First-principles data

1. galenobismutite (Bi₂PbS₄): vdW-DF-cx elastic constant C33 89.6 GPa, elastic constant C44 39.1 GPa, elastic constant C66 27.8 GPa
2. Fe₅Tb₃O₁₂ (Ia-3d, No. 230): r²SCANh elastic constant C33 283 GPa, elastic constant C44 78.7 GPa, elastic constant C66 78.7 GPa
3. kagome-staircase V₂Ni₃O₈: vdW-DF2 elastic constant C33 197 GPa, elastic constant C44 56.8 GPa, elastic constant C66 54.3 GPa
4. CoSb₃ (Im-3, No. 204): B3LYP elastic constant C33 176 GPa, elastic constant C44 54.5 GPa, elastic constant C66 54.5 GPa
5. NaOsO3 (Pnma): r²SCAN+rVV10 elastic constant C33 270 GPa, elastic constant C44 72.6 GPa, elastic constant C66 80.1 GPa
6. Ca₄GdO₁₀B₃ (Cm, No. 8): BLYP elastic constant C33 151 GPa, elastic constant C44 31.4 GPa, elastic constant C66 49.0 GPa
7. szomolnokite (FeSO₄·H₂O): RPBE elastic constant C33 54.6 GPa, elastic constant C44 19.1 GPa, elastic constant C66 28.3 GPa
8. wurtzite ZnS (P6₃mc, No. 186): LAK elastic constant C33 154 GPa, elastic constant C44 32.1 GPa, elastic constant C66 40.6 GPa; vs experiment: C33 138 GPa (single crystal, ultrasonic), C44 28.6 GPa, C66 32.4 GPa